Compound, Space group, System, Method, Remark, top zone-centre optical mode [cm⁻¹], measured
HfSSe, #156, under uniaxial strain of -1% in the [11-20] direction, PET-OMAD-S+D3(BJ) (machine-learned potential), without LO-TO splitting, 311, -
zincblende gallium arsenide, #216, "[110], [001] shear strain component = +6.75%", MACE-MPA-0 (machine-learned potential), without LO-TO splitting, 252, unstrained GaAs (F-43m): highest zone-centre phonon = 269 cm⁻¹ (far-infrared ellipsometry)
AsBGaN, #160, -, DFT (LDA), without LO-TO splitting, 930, -
As2Se4Sn, #119, -, PET-OMat-S (machine-learned potential), without LO-TO splitting, 152, -
PtSiZr, #216, in the unit cell of TiPtSi, DFT-PBEsol, without LO-TO splitting, 330, -
Al6NP5, #157, "(0001) biaxial strain, ε = +2.4%", DFT-PBEsol, without LO-TO splitting, 588, -
InAs (indium arsenide), #194, -, DFT-PBEsol, without LO-TO splitting, 138, "InAs (F-43m): highest zone-centre phonon = 215 cm⁻¹ (polycrystal, far-infrared reflectivity)"
KLaO6Zr2, #123, -, DFT (r2SCAN), without LO-TO splitting, 760, -
Au2Sc, #139, -, DFT-PBEsol, without LO-TO splitting, 219, -
CdMgO4Zn2, #38, under uniaxial strain of +0.8% in the [010] direction, DFT-PBEsol, without LO-TO splitting, 576, -
HfSTe, -, "sheet, -0.5% biaxial strain in its plane", DFT-PBE, without LO-TO splitting, 286, -
Mg2O3Zn, #164, under uniaxial strain of -1% in the [0001] direction, DFT (r2SCAN), without LO-TO splitting, 638, -